At the GGA-PBE level, Al2As5B3 (C2, monoclinic) shows a density of 4.398 g/cm³, a mean distance to the nearest neighbour of 2.181 Å, a lattice constant a of 11.40 Å, a lattice constant b of 5.211 Å, a lattice constant c of 8.104 Å and a β of the conventional cell of 133.7 °.
According to GGA-PBE, In2CS (P3m1) (-1% biaxial strain in the (0001) plane) has an energy relative to the unstrained cell of 2.433 meV/atom and a mean in-plane stress, positive in tension of -1.745 GPa.
According to GGA-PBEsol, a sheet of CuAlTe2 (+3% uniaxial strain in its plane, at right angles to a shortest lattice vector) has an energy relative to the unstrained cell of 6.280 meV/atom and a uniaxial stress, positive in tension of 1.630 N/m.
According to r²SCAN, Co3PtSi4 (R3, rhombohedral) has a density of states within about 0.2 eV of the Fermi level of 0.426 states/eV per atom.
At the GGA-PBE level, B4 MgO (remark: without LO-TO splitting) shows a top optical phonon of 516 cm⁻¹. As measured, MgO (rocksalt, Fm-3m) has a highest zone-centre phonon of 396.5 cm⁻¹ (single crystal, 295 K, infrared reflectance).
According to optB88-vdW, GeN8Si2Sn3 (Pm, monoclinic) (uniaxial strain ∥ [010]: -1.5%) has a mean electron mass of 0.24 electron masses.
According to SevenNet-0 (machine-learned potential), HfN2Nb (P-6m2, hexagonal) has a volume of 11.3 Å³ per atom.
At the TPSS level, CaO6SrTa2 (Amm2, orthorhombic) (remark: doubtful: it includes the strain energy of another functional's geometry) shows an energy of formation of -2.80 eV per atom.
At the GGA-PBE level, ordered Sn0.3Si0.2Ge0.5 (R3m, rhombohedral) (uniaxial strain ∥ [0001]: +1.6%) shows a lattice constant a of 4.207 Å, a lattice constant c of 52.77 Å, a density of 4.777 g/cm³, a mean distance to the nearest neighbour of 2.553 Å, a shortest distance from Si to its first shell of neighbours of 2.459 Å and a longest distance from Si to its first shell of neighbours of 2.660 Å.
According to GGA-PBEsol, BaMn2O5Y (P4/mmm, tetragonal) (uniaxial strain ∥ [001]: -1.2%) (remark: not the ground state) has a volume of 12.1 Å³ per atom. When unstrained BaMn2O5Y (P4/nmm) is measured, the volume is 13.08 Å³/atom (diffraction).
At the GFN1-xTB (tight binding) level, GaP (P-6m2, hexagonal) shows a volume of 19.5 Å³ per atom. As measured, GaP (F-43m) has a volume of 20.24 Å³/atom (diffraction).
According to GGA-PBE, a two-dimensional (2D) nanosheet of HfNbSe2Te2 has a mean distance to the nearest neighbour of 2.700 Å, a height between the outermost atoms of 3.466 Å, a lattice constant a of 3.707 Å, a lattice constant b of 6.439 Å and a mean distance from the Nb site to its 6 nearest neighbours of 2.732 Å.